Computed values

- Ti2Ta2NbWCo2 in P-4m2, (1+1) SL: PBEsol V/N 14.8 Å³ per atom
- SrZnPF in P4/nmm: HSE06 V/N 18.4 Å³ per atom; vs experimental value: volume = 18.31 Å³/atom (diffraction)
- ScPtPdZn in I-4m2: BEEF-vdW V/N 16.3 Å³ per atom
- Hf2Sn in I4/mmm: HSE06 V/N 21.8 Å³ per atom